Formula, Space group, Case, Functional, Remark, Atomic volume [Å3/atom], measured
SbH, #39, -, BEEF-vdW, doubtful: it relaxed to a cell whose proportions differ from the given one's by over 8%, 26, -
KLiTe, #194, -, rev-vdW-DF2, -, 30, KLiTe (P4/nmm): volume = 30.12 Å³/atom (diffraction)
W2IrCo, #139, -, HSE12s, -, 14, -
Mg2NiAg, #123, -, SCAN+rVV10, -, 15, -
Cu3Ge, I4/mmm, -, OFR2, -, 12, -
Ba2RuH6, #225, -, optB88-vdW, -, 14, -
ScLu2TaO7, Cmcm, -, PBEsol, -, 12, -
InAl2B2As5, #160, -, PBE0-1/3, -, 20, -
HgZn3Se2Te2, R3m, +2% uniaxial strain along [1-100], MACE-MPA-0 (machine-learned potential), -, 29, -
V2PtSi2, #71, -, HISS, -, 14, -
SnPbSi2O8, #10, -, r2SCAN, -, 10, -
Pb6SSe5, #12, "biaxial ε_∥ = +1%, (100) plane", GFN1-xTB (tight binding), -, 26, -
CrAlH6, #148, -, PBEsol, -, 8, -
TiTaSnSe6, #156, -, r²SCAN+D3(BJ), -, 23, -
HfV2C2, #166, -, r2SCAN, -, 12, -
NbTiMo2, #44, -, r2SCAN, -, 16, -
SrGeNb2O8, #12, "biaxial ε_∥ = -1%, (001) plane", PET-OMAD-S (machine-learned potential), -, 15, -
Ca2MgTe2S, #71, -, optB88-vdW, -, 27, -
Ag8CuNi, #65, -, PBEsol, -, 15, -
HfZrMoGa, #99, -, r2SCAN, -, 19, -
PdAg8, #139, -, HSE06, -, 17, -
InAl2BSb4, #160, -, LDA, -, 27, -
Mg3La, #194, -, vdW-DF-cx, -, 27, Mg3La (Fm-3m): volume = 26.29 Å³/atom (diffraction)
β-CsSiH3, -, -, WC, -, 19, -